First-principles data

hexagonal Ir₆AgNi (P6̄m2); MACE-MPA-0 (machine-learned potential); ΔHf 0.28 eV per atom
hexagonal TaZrS₄ (P6̄m2); rVV10; ΔHf -1.29 eV per atom
ScGaS2Se (P2/m); PET-OMat-S (machine-learned potential); ΔHf -0.95 eV per atom
trigonal Ga₂AlSbAs₂ (P3m1); GGA-PBE; ΔHf -0.27 eV per atom
NbZr3Si4 (Pmmm); r2SCAN meta-GGA; ΔHf -0.50 eV per atom
monoclinic Pb₃CGe₂ (Cm); GGA-PBEsol; ΔHf 0.78 eV per atom
eta-MgZn₂ (P6₃/mmc); revTPSS (remark: doubtful: it includes the strain energy of another functional's geometry); ΔHf -0.13 eV per atom; vs experiment: formation enthalpy -32.7 kJ/mol (298 K, tin solution calorimetry)
orthorhombic scandium sesquioxide (Fdd2); GGA-PBE (remark: doubtful: it includes the strain energy of another functional's geometry); ΔHf -3.39 eV per atom; vs experiment: Sc2O3 (Ia-3): formation enthalpy -1910.6 kJ/mol, or -3.9604 eV/atom
rhombohedral Cs₂ZrBr₃I₃ (R3m); GGA-PBEsol; ΔHf -1.66 eV per atom
orthorhombic FeRhPtAl (Pmmm); RPBE (remark: doubtful: it includes the strain energy of another functional's geometry); ΔHf -0.53 eV per atom
rhombohedral SnGeSb₄Te₈ (R3̄m); DFT-LDA (remark: doubtful: it includes the strain energy of another functional's geometry); ΔHf -0.09 eV per atom
rhombohedral LiSr₃NbO₆ (R3̄c); SevenNet-l3i5 (machine-learned potential); ΔHf -2.72 eV per atom
hexagonal GaAlNSb (P6̄m2); GGA-PBEsol (remark: doubtful: it includes the strain energy of another functional's geometry); ΔHf 0.77 eV per atom
orthorhombic TaW₂MoS₈ (Pmm2); r2SCAN+rVV10; ΔHf -1.06 eV per atom
WTaSi4 (Cmme); SCAN (remark: doubtful: it includes the strain energy of another functional's geometry); ΔHf -0.31 eV per atom
tetragonal Al₃P₂As (I4̄m2); r2SCAN meta-GGA; ΔHf -0.70 eV per atom